Calculated properties

At the BEEF-vdW level, hexagonal V₄InGaC₂ (P-6m2) shows a volume of 12.8 Å³/atom. At the DFT (LDA) level, orthorhombic Ag₂SeO₄ (Fddd) shows a calculated smallest direct gap of 0.480 eV. According to DFT-r2SCAN, monoclinic Be₂Ge₂PAs₃ (C2) has a lattice constant a of 11.99 Å, a lattice constant b of 5.350 Å, a lattice constant c of 5.342 Å, a density of 4.537 g/cm³, a mean distance to the nearest neighbour of 2.249 Å and a β of the conventional cell of 116.4 °. At the DFT-PBEsol level, Pb3CdS2Se2 (R3m) (+1.2% shear strain between [11-20] and [1-100]) shows a lowest optical phonon at the zone centre (negative if imaginary) of 40.03 cm⁻¹. At the r²SCAN+D4 level, Ba2SeS2 (Cmc21) shows a formation energy of -1.91 eV/atom. In the lab, unstrained TeO3 (R-3c) shows a = 4.896, c = 13.022 Å (diffraction) and a density of 5.07 g/cm³. According to DFT-r2SCAN, rhombohedral TeO₃ (R-3c) ((11-20) plane strained biaxially by -4.5%) has a lattice constant a of 4.799 Å, a lattice constant c of 12.49 Å, a density of 6.817 g/cm³, a mean distance to the nearest neighbour of 1.887 Å, a shortest distance from O to its first shell of neighbours of 1.875 Å and a longest distance from O to its first shell of neighbours of 1.915 Å. According to r²SCAN+rVV10, In2AlGaS2Se2 (Pm) (remark: doubtful: it includes the strain energy of another functional's geometry) has a formation energy of -0.73 eV/atom. According to r²SCAN+D3(BJ), orthorhombic V₂TiReS₈ (Pmm2) (remark: without LO-TO splitting) has a highest zone-center phonon of 459 cm-1. At the MACE-MPA-0 (machine-learned potential) level, H-phase Ti₂AlN (uniaxial strain ∥ [1-100]: +2%, transverse dimensions constant) (remark: without LO-TO splitting) shows a highest zone-center phonon of 505 cm-1. At the vdW-DF-cx level, rhombohedral Ag₅Sn (R32) ((10-10) plane strained biaxially by +1.2%) shows a volume of 18.3 Å³/atom. At the DFT-HSE06 level, L12 Ni₃Sn (uniaxial strain ∥ [001]: +1.6%, transverse dimensions constant) shows a lowest optical phonon at the zone centre (negative if imaginary) of 135.2 cm⁻¹. According to DFT-HSE06, ZrNiCuAl (F-43m) (+0.75% biaxial strain in the (001) plane) has a density of states within about 0.2 eV of the Fermi level of 0.284 states/eV per atom, a mean Fermi velocity of 5.074 10⁵ m/s, an energy relative to the unstrained cell of 0.970 meV/atom and a mean in-plane stress, positive in tension of 1.443 GPa.